Formula, Space group, Case, Theory, Calculated band gap [eV], measured
La, -, "(0001) film, about 9 Å thick", LDA (VWN), 0.00, -
zinc-blende CdSe, F-43m, "(110) surface, 13.2 Å film", HSE06@PBE, 1.81, "bulk CdSe (sphalerite, F-43m): band gap = 1.7 eV (300 K, direct)"
TeO3, "Pnma, No. 62", -, PBE, 1.11, "TeO3 (VF3-type rhombohedral (phase I, beta-TeO3), R-3c): band gap = 3.25 eV (powder)"
Ga4AlPAs4, "I-4m2, No. 119", -, HSE06, 1.86, -
AlIn3Ga2Se4S2, "Cm, No. 8", -, HSE06@PBE, 1.53, -
AgAsO2, "C2, No. 5", "(0 0 1) facet, 18.9 Å slab", AM05, 2.29, -
hexagonal WO3, P6/mmm, -, HSE03, 1.45, "WO3 (hexagonal, P6/mmm): band gap = 2.74 eV (nanostructure, UV-vis diffuse reflectance)"
ZnO, F-43m, -, PBEsol, 0.58, band gap = 3.27 eV (zinc blende)
cadmium mercury sulfide (Cd4HgS5), "R3m, No. 160", "(11-20) facet, 6.3 Å slab", LDA, 1.41, -
strontium hafnium tin oxide (Sr2HfSnO6), "I4/m, No. 87", -, HSE06, 6.29, -
indium gallium selenide (InGaSe2), "P-3m1, No. 164", "free-standing 2D crystal, layer count 1", HSE06@PBE, 2.39, -
wurtzite ZnS, -, "(11-20) facet, 7.7 Å slab", HSE06@PBE, 3.76, "bulk ZnS (2H, P63mc): band gap = 3.91 eV (2 K, gap at Gamma)"
B1 RbBr, -, -, PBEsol, 4.23, "band gap = 7.2 eV (rock salt, mostly low-temperature values)"
intermetallic Mn2CuSn, "Ama2, No. 40", "(1 0 0) facet, 8.6 Å slab", PBEsol, 0.00, -
indium gallium aluminum antimonide (In2GaAlSb4), "I-42m, No. 121", -, LDA, 0.18, -
CaBGeP, -, "(100)-oriented slab, thickness ≈ 8 Å, indices referred to the ordered cell, Si substituted for the outermost Ge", LDA, 0.00, -
YSc2AlN4, Cm, "(010) surface, 7.9 Å film", revPBE, 0.47, -
SnGeO4, "P-421m, No. 113", -, HSE06@PBE, 2.87, -
hafnium zirconium carbide (HfZrC2), "R-3m, No. 166", "(10-10) facet, 5.7 Å slab", PW91, 0.00, -
yttrium aluminum nitride (YAl2N3), "Cmc21, No. 36", "(1 1 0) facet, 5.0 Å slab", HSE06@PBE, 2.68, -
C49 TiSi2, -, "(1 0 0) facet, 7.0 Å slab", PBE, 0.00, "bulk TiSi2 (C49, Cmcm): band gap = 0 eV (metallic, no gap)"
L1₁-ordered PtCu, -, "(11-20) facet, 5.5 Å slab", PBE, 0.00, -
chalcopyrite CuInSe2, -, "(1 1 0) facet, 6.1 Å slab", HSE06, 1.45, bulk CuInSe2 (I-42d): band gap = 1.0 eV
Sb2Se2Te, "R3m, No. 160", "free-standing 2D crystal, N = 2 layers", vdW-DF-cx, 0.33, -